1. C2 F4 S2 in P2₁/c: HSE06+D3(BJ) (remark: doubtful: it relaxed to a cell whose proportions differ from the given one's by over 8%) mean atomic volume 16 Å³ per atom
2. Zn4Pb2Se4TeS in Cm: PET-MAD-S 1.6 (machine-learned potential) mean atomic volume 28 Å³ per atom
3. Ge2 Hf1 Ta1 V2 in P4mm: LAK mean atomic volume 16 Å³ per atom
4. Nb1 Ni2 Ti1 Zn2 in P-3m1, uniaxial strain ε = +2% along [1-100]: DFT (PBEsol) mean atomic volume 13 Å³ per atom
5. Ga1 In1 N6 Y4 in Cm: PET-OMat-S (machine-learned potential) mean atomic volume 16 Å³ per atom
6. ordered Hg₀.₅Cd₀.₅S in Cm: Stillinger-Weber (force field) mean atomic volume 25 Å³ per atom
7. platinum monoboride in Cmcm: DFT (PBEsol) mean atomic volume 11 Å³ per atom; vs measured: PtB (P63/mmc): volume = 9.91 Å³/atom (diffraction)
8. skippenite (Bi₂Se₂Te): r²SCAN+rVV10 mean atomic volume 31 Å³ per atom; vs measured: volume = 29.43 Å³/atom (diffraction)